Task: estimate the LDA result for CoGePt (space group F-43m).
Answer: density of states within about 0.2 eV of the Fermi level 0.600 states/eV per atom and mean Fermi velocity 4.758 10⁵ m/s

Q: What does SG4 give for B4Ni (space group R-3m) (+2% biaxial strain in the (0001) plane, other dimensions held)?
A: The computed band gap is 0.0 eV.

Q: What does DD-RSH-CAM give for Ga3Al3P5As (space group P3m1)?
A: The computed smallest direct gap is 2.391 eV.

Q: What does GW (G0W0 from PBE) give for rock-salt HfC (space group Fm-3m) (+2% biaxial strain in the (111) plane)?
A: The computed band gap is 0.0 eV.

Q: What does r2SCAN give for cesium hexafluoroaurate (CsAuF6) (space group R-3m) (-0.5% biaxial strain in the (0001) plane)?
A: The energy relative to the unstrained cell is 0.122 meV/atom and the mean in-plane stress, positive in tension is -0.214 GPa.

Q: What does HSE06 give for MoV5 (space group P-3m1) (+2.4% biaxial strain in the (0001) plane)?
A: The density of states within about 0.2 eV of the Fermi level is 0.956 states/eV per atom and the mean in-plane stress, positive in tension is 5.285 GPa.

Task: estimate the PET-OMAD-S (machine-learned potential) result for AgAl7 (space group P4/mmm).
Answer: energy of formation 0.0 eV/atom

Q: What does PBEsol give for elpasolite CLLC (space group Fm-3m)?
A: The volume is 30 Å³/atom.

Task: estimate the HSE06 result for ScInGaAl (space group Pmmm).
Answer: density of states within about 0.2 eV of the Fermi level 0.379 states/eV per atom, shear modulus (Hill average) 40.62 GPa, Young's modulus (Hill average) 103.5 GPa, Poisson's ratio (Hill average) 0.274, longitudinal speed of sound in a polycrystal 4.820 km/s and transverse speed of sound in a polycrystal 2.689 km/s

Q: What does PBEsol give for PtS2Se2Sn (space group Imm2)?
A: The hole mass (harmonic mean over directions) is 0.541 m_e, the shear modulus (Hill average) is 25.56 GPa, the Young's modulus (Hill average) is 63.31 GPa, the Poisson's ratio (Hill average) is 0.239 and the longitudinal speed of sound in a polycrystal is 3.428 km/s.

Task: estimate the r2SCAN result for Sc2PBi (space group P63/mmc) (+0.5% biaxial strain in the (11-20) plane) (remark: without LO-TO splitting).
Answer: top optical phonon 299 cm-1

Task: estimate the r2SCAN result for N2Si (space group Pa-3).
Answer: lattice constant a 4.440 Å, density 4.257 g/cm³, mean distance to the nearest neighbour 1.612 Å, shortest distance from N to its first shell of neighbours 1.472 Å and longest distance from N to its first shell of neighbours 1.472 Å
In the lab, it shows a = 4.437 Å.